Pd6Ge2Si (P-62m) by GGA-PBEsol => volume 14 Å³ per atom
Zr3GaC (Pm-3m) by PET-MAD-S 1.6 (machine-learned potential) => shear modulus (Hill average) 80.23 GPa, Young's modulus (Hill average) 199.3 GPa, elastic constant C11 267.0 GPa, elastic constant C12 59.53 GPa, elastic constant C44 67.50 GPa, Poisson's ratio (Hill average) 0.242
IrZrLiSi (F-43m) by vdW-DF-cx => mean electron effective mass 0.43 electron masses
In2S2Te (Immm) by r²SCAN => formation energy -0.5 eV per atom
Ag3Pd (Pm-3m) by r²SCAN => electron-phonon coupling constant λ 0.117, electrons' mean free path at 300 K 49.23 nm
GaNiRuSc (F-43m) by HSE06 => formation energy -0.7 eV per atom
RuLa3Sb (Pm-3m) by MACE-MPA-0 (machine-learned potential) => shear modulus (Hill average) 22.45 GPa, Young's modulus (Hill average) 58.94 GPa, Poisson's ratio (Hill average) 0.313, longitudinal speed of sound in a polycrystal 3.518 km/s, transverse speed of sound in a polycrystal 1.837 km/s, elastic Debye temperature 192.9 K
RhIrScSi2 (I-4m2) by SevenNet-l3i5 (machine-learned potential) => bulk modulus 169 GPa
In2CaO4 (Fd-3m) by SevenNet-0 (machine-learned potential) => lowest optical phonon at the zone centre (negative if imaginary) 82.75 cm⁻¹
Zn2CdMg2PbSe6 (Cm) by HSE06 (remark: doubtful: the cell and its end members may not have kept one structure) => energy of mixing from PbCd3Zn2Se6 and PbMg3Zn2Se6 in the Cm structure -2.449 meV/atom
CoV3Hf2 (R-3m), +2% uniaxial strain along [11-20], other dimensions held by HSEsol => calculated band gap 0.0 eV
AlTi2N (C2/m) by SG4 => density of states within about 0.4 eV of the Fermi level 0.496 states/eV per atom
Zn2RuLa3 (P4/mmm), -0.8% biaxial strain in the (001) plane by LDA => density of states within about 0.2 eV of the Fermi level 1.103 states/eV per atom
ordered MgS0.8Te0.2 (I-4m2) by GGA-PBEsol => volume 24 Å³ per atom
SrBa2H3O3Br3 (R3), +2% uniaxial strain along [11-20], other dimensions held by r2SCAN+D3(BJ) => mean electronic relative permittivity 2.999, long-wavelength refractive index (mean over directions) 1.732
LuInF4 (C2/c) by PET-MAD-S 1.6 (machine-learned potential) => volume 18 Å³ per atom
Ag2CuAu3 (C2/m) by PET-MAD-S 1.6 (machine-learned potential) => bulk modulus 113 GPa
Ag2AuPd5 (P2/m) by PET-OMat-S (machine-learned potential) (remark: without LO-TO splitting) => highest zone-center phonon frequency 196 cm⁻¹
Pt3CoCa2 (R-3m) by HSE06 (remark: not the ground state; without LO-TO splitting) => highest zone-center phonon frequency 249 cm⁻¹
Sc3PtCu2 (P2/m) by SevenNet-l3i5 (machine-learned potential) => volume 18 Å³ per atom
FeCrNb2 (Fm-3m) by MACE-MPA-0 (machine-learned potential) => shear modulus (Hill average) 57.26 GPa, Young's modulus (Hill average) 157.6 GPa, elastic constant C11 359.1 GPa, elastic constant C12 138.5 GPa, elastic constant C44 35.72 GPa, Poisson's ratio (Hill average) 0.376
BaSr2PbSb2O (I4mm) by HSE06 => calculated band gap 1.1 eV
K2HSCl (P2_1/m), on the lattice of K2HSBr by r²SCAN => static dielectric constant 6
Ga3Al2Bi3Sb2 (C2) by r2SCAN+SOC (remark: doubtful: it includes the strain energy of another functional's geometry) => formation energy -0.1 eV per atom
KAg2PS4 (I-42m) by HSEsol => volume 22 Å³ per atom [lab value: volume = 22.56 Å³/atom (diffraction)]
PrSeF (P4/nmm) by r²SCAN => lowest optical phonon at the zone centre (negative if imaginary) 82.57 cm⁻¹
SnB2Se4 (I422) by GGA-PBEsol => lowest optical phonon at the zone centre (negative if imaginary) 17.06 cm⁻¹, mean lattice thermal conductivity at 300 K 1.966 W/(m K), lattice thermal conductivity along the c axis at 300 K 4.420 W/(m K), mean lattice thermal conductivity at 300 K with a single isotope of each element 2.123 W/(m K)
AlGaCdSeS2Te (P1), on the lattice of MgGaAlSeS2Te by r²SCAN => static dielectric constant 9
WGe2 (I4/mmm) by optB88-vdW (remark: without LO-TO splitting) => highest zone-center phonon frequency 250 cm⁻¹
AuRb2Cs2I3 (Cmmm) by rMS-RPBEl => formation energy -1.3 eV per atom
Sn2NbBa3O9 (P-3m1) by r²SCAN => density of states within about 0.4 eV of the Fermi level 0.283 states/eV per atom
normal spinel Al2MgO4, +0.8% uniaxial strain along [110] by GGA-PBEsol => volume 10 Å³ per atom [lab value: unstrained Al2MgO4 (Fd-3m): volume = 9.42 Å³/atom (diffraction)]